First-principles data

TiPtS2Se2 (space group P3m1), on the lattice of ZrPtS2Se2 by PBE+D3(BJ) -> mean distance to the nearest neighbour 2.501 Å, mean distance from the Ti site to its 6 nearest neighbours 2.491 Å
Pb2SnO3 (space group P21/m), -3.6% uniaxial strain along [100], other dimensions held by HSE06@PBE -> calculated smallest direct gap 2.692 eV
Ga3Al3P5As (space group P3m1), +1% biaxial strain in the (0001) plane, other dimensions held by rSCAN -> hole mass (harmonic mean over directions) 0.357 m_e
CeO2 (space group P4_2/mnm) by HSE06 hybrid DFT -> calculated smallest direct gap 4.216 eV; vs expt.: CeO2 (fluorite, Fm-3m): smallest direct gap 3.37 eV (powder, diffuse reflectance)
Hf2Zr7Co2As4 (space group P4/mbm) by DFT (PBE) -> volume 18.8 Å³ per atom
SnSrTi2O6 (space group P4mm) by SevenNet-l3i5 (machine-learned potential) (remark: doubtful: it relaxed to a cell whose proportions differ from the given one's by over 8%; without LO-TO splitting) -> highest zone-center phonon 838 cm⁻¹
Ag2Sn3 (space group P-3m1) by r2SCAN meta-GGA -> calculated band gap 0.00 eV
ordered Sn0.5Ge0.5O, ultrathin sheet, -1.2% uniaxial strain along a shortest lattice vector by DFT (PBE) (remark: doubtful) -> shortest distance from Ge to its first shell of neighbours 1.927 Å
rock-salt NdSe by MACE-MPA-0 (machine-learned potential) -> bulk modulus 68 GPa
Hf3SnS8 (space group P-3m1), +3% biaxial strain in the (0001) plane by PBE0@PBE -> calculated smallest direct gap 3.383 eV
PtAg3 (space group Pm-3m) by r2SCAN meta-GGA -> density of states within about 0.2 eV of the Fermi level 0.286 states/eV per atom, mean Fermi velocity 9.862 10⁵ m/s
Zn2PH (space group P-6m2) by DFT-LDA (remark: without LO-TO splitting) -> highest zone-center phonon 645 cm⁻¹
ordered Cd0.5Hg0.5S0.5Te0.5 (space group P4/mmm) by r2SCAN+SOC (remark: doubtful) -> mean Fermi velocity 8.156 10⁵ m/s
W3Mn3Pt2 (space group P-6m2) by MACE-MPA-0 (machine-learned potential) -> volume 14.8 Å³ per atom
ZrSiGe2 (space group P3m1) by DFT-LDA -> volume 24.1 Å³ per atom
Ta4Al3Ru (space group Im-3m) by DFT (PBE) (remark: without LO-TO splitting) -> highest zone-center phonon 309 cm⁻¹
ordered RbTa0.5Nb0.5O3 (space group Pm), on the lattice of K2TaNbO6 by PBE0@PBE -> calculated smallest direct gap 4.710 eV
GaInBN3 (space group P3m1) by mBJ -> electron effective mass 0.25 electron masses
Ag (space group Fm-3m) by DFT (PBE) -> bulk modulus 92 GPa; vs expt.: bulk modulus 101.2 GPa (single crystal, from literature single-crystal elastic constants)
wurtzite ZnO, -0.75% biaxial strain in the (0001) plane by DFT (PBEsol) -> strain normal to the (0001) plane 0.756 %
MnCd3 (space group P4/mmm) by DFT (PBE) -> volume 19.9 Å³ per atom
PdTa2S3Se3, ultrathin sheet, +4.8% uniaxial strain in its plane, at right angles to a shortest lattice vector, other dimensions held by DFT (PBE) -> density of states within about 0.2 eV of the Fermi level 0.129 states/eV per atom, energy relative to the unstrained cell 19.51 meV/atom, uniaxial stress, positive in tension 3.689 N/m
Pb2SnTiSe6 (space group Pmm2) by DFT (PBEsol) -> calculated band gap 0.00 eV
YScInN3 (space group Imm2) by DFT-LDA -> calculated band gap 1.10 eV